Simulation summary

Sc₂PbTiO₆ (No. 146) (+1.2% (0001) biaxial strain) was studied in DFT (r2SCAN), where its strain-induced change in total energy equals 3.614 meV per atom and its mean in-plane stress (negative in compression) equals 3.844 GPa.

Within rMS-RPBEl, L12 Cu₃Al is found to have an average volume per atom of 12.2 Å³ per atom.

Within rVV10, Zr3S4Te2 (P3m1) (-3% biaxial strain in the (0001) plane) is found to have an average volume per atom of 24.7 Å³ per atom.

In the lab, Sc2O3 (bixbyite, Ia-3) shows a band gap of 6.3 eV. scandia (No. 12) was studied in DFT (LDA), where its computed band gap equals 3.74 eV.

Within hybrid DFT (HSE06), AgInTe₂O₈ (No. 12) (in the AgInSe₂O₈ lattice) is found to have a computed smallest direct gap of 1.828 eV.

Within RPA@r2SCAN, CaIrP (P-6m2) is found to have a formation energy from the elements of -0.85 eV per atom.

ordered Hg₀.₂₅Zn₀.₇₅Se₀.₂₅Te₀.₇₅ (No. 25) (+3.38% [100]/[010] shear strain) was studied in Stillinger-Weber (force field) (remark: without LO-TO splitting), where its maximum zone-center phonon frequency (no LO-TO splitting) equals 305 1/cm.

CsRb₂BiF₆ (No. 146) was studied in hybrid DFT (HSE06), where its computed smallest direct gap equals 6.237 eV, its modulus of rigidity (Hill average) equals 8.17 GPa, its polycrystalline Young's modulus (Hill) equals 21.78 GPa, its elastic stiffness constant C11 equals 41.35 GPa, its elastic stiffness constant C12 equals 24.24 GPa and its elastic stiffness constant C13 equals 15.21 GPa.

Pb5HgS6 (P-3m1) was studied in GLLB-SC, where its computed smallest direct gap equals 1.225 eV.

Within revTPSS, Na₂N₃Br (No. 127) is found to have an average volume per atom of 17.4 Å³ per atom.

WNbMo4 (P-3m1) was studied in PET-OMat-S (machine-learned potential), where its bulk modulus B equals 245 GPa.

MgBiO₃ (No. 148) (+1% (101̄0) biaxial strain) was studied in hybrid DFT (HSE06), where its lattice parameter c equals 15.11 angstrom, its crystallographic density D_x equals 6.923 g/cm^3, its mean nearest-neighbour distance equals 2.079 angstrom, its distance from bismuth to the closest atom in its first coordination shell equals 2.110 angstrom, its maximum distance from Bi to its first-shell neighbors equals 2.357 angstrom and its out-of-plane strain ε_⊥ for the (101̄0) orientation equals -0.691 %.

Within r2SCAN+D3(BJ), TiSSe (No. 156) is found to have an average volume per atom of 20.4 Å³ per atom.

As measured, MgTa2O6 (P42/mnm) has an optical gap of 4.28 eV (at an unstated temperature, from the absorption edge in transmission, on a single crystal). MgTa2O6 (P42/mnm) (+1.6% uniaxial strain along [110]) was studied in GLLB-SC, where its computed band gap equals 5.29 eV.

ordered Ge₀.₇₅Sn₀.₂₅ (No. 156) was studied in DFT (r2SCAN) (remark: metallic, and in good metals electrons carry most of the heat; the lattice part leaves out scattering by electrons, so may be too high), where its lowest optical phonon frequency at Γ (imaginary shown as negative) equals 34.30 1/cm, its lattice contribution to the c-axis thermal conductivity at 300 K equals 3.776 W m-1 K-1 and its isotopically pure lattice thermal conductivity κ_pure at 300 K, averaged over x, y and z equals 7.946 W m-1 K-1.

Within DFT (PBEsol), NbPt (Amm2) (+1% uniaxial strain along [001]) is found to have a lowest optical phonon frequency at Γ (imaginary shown as negative) of 67.92 1/cm.

Within hybrid DFT (HSE06), ordered CdS₀.₅Se₀.₅ (No. 115) is found to have a computed band gap of 1.75 eV.

Ga₂AlSb₃ (No. 119) (+2.4% strain applied along the [100] axis) was studied in hybrid DFT (HSE06), where its computed smallest direct gap equals 0.888 eV.

CaMgAl (Imma) was studied in hybrid DFT (HSE06), where its average volume per atom equals 24.6 Å³ per atom.

NbOCl₂Br (No. 12) (under 2 GPa) was studied in rVV10, where its lowest optical phonon frequency at Γ (imaginary shown as negative) equals -81.38 1/cm.

Within BLYP, Mg₂HgGe (No. 225) is found to have a bulk modulus B of 47 GPa.

Ca₃GeF₂ (No. 63) was studied in hybrid DFT (HSE06), where its bulk modulus B equals 45 GPa.

Ti₃Pt₂Al (No. 123) was studied in HSEsol, where its lowest optical phonon frequency at Γ (imaginary shown as negative) equals 67.93 1/cm.

ZrCoNiSi₂ (No. 119) was studied in WC (remark: doubtful: it includes the strain energy of another functional's geometry), where its formation energy from the elements equals -0.85 eV per atom.

Within DFT (r2SCAN), CdPbSSe (No. 156) (remark: without LO-TO splitting) is found to have a maximum zone-center phonon frequency (no LO-TO splitting) of 279 1/cm.

SiSn (P63mc) (-1.5% biaxial strain in the (0001) plane, other dimensions held) was studied in DFT (r2SCAN), where its computed band gap equals 0.65 eV.

Within PET-OMAD-S (machine-learned potential), ScAg₂Ga (No. 123) (remark: without LO-TO splitting) is found to have a maximum zone-center phonon frequency (no LO-TO splitting) of 217 1/cm.

ordered Ba₀.₂₅Sr₀.₇₅O (No. 65) was studied in DFT (r2SCAN), where its formation energy from the elements equals -2.94 eV per atom.

GaAl4As4Sb (I-4m2) was studied in mBJ, where its computed smallest direct gap equals 1.603 eV.

Within r2SCAN+D4, KAgO2 (C2/c) (+1.5% biaxial strain in the (001) plane) is found to have a total (electronic + ionic) dielectric constant of 6.2.

Cu₃NbSeTe₃ (No. 160) was studied in PET-OMAD-S (machine-learned potential), where its bulk modulus B equals 35 GPa.

La₂SnSe₄ (No. 12) was studied in DFT (r2SCAN), where its average La-site bond length (6 nearest neighbors) equals 3.033 angstrom.